MoSe₄W (P6̄m2); GFN1-xTB (tight binding); K0 49 GPa
Ag₂Ga₂Mg₄S₅Se₃ (P1); PET-MAD-S 1.6 (machine-learned potential); K0 56 GPa
AlAs₃GaIn (Imm2); MACE-MPA-0 (machine-learned potential); K0 62 GPa
BiSbSe₂Te (R3m); LDA; K0 47 GPa [experiment: BiSbSe2Te (alloy, R-3m): bulk modulus = 46.5 GPa (high-pressure X-ray diffraction)]
elemental silver (Fm3̄m); PET-OMat-S (machine-learned potential); K0 87 GPa [experiment: bulk modulus = 104 GPa (fcc, 293 K, adiabatic)]
CGeSi₁₀ (Cm); GGA-PBE; K0 93 GPa
Ba₆KRb (P6̄m2); GGA-PBEsol; K0 7 GPa
C₅N₃Nb₄Ta₃V (Cm); MACE-MPA-0 (machine-learned potential); K0 294 GPa
Mn3ReNi8In4 (Pm-3m); SevenNet-l3i5 (machine-learned potential); K0 142 GPa
AsMgPSi (I2₁2₁2₁); PET-OMat-S (machine-learned potential); K0 64 GPa
As₃Ga₂In₄P₃ (P3m1); GGA-PBEsol; K0 61 GPa
Al₄AsP₃ (Pm); GFN1-xTB (tight binding); K0 69 GPa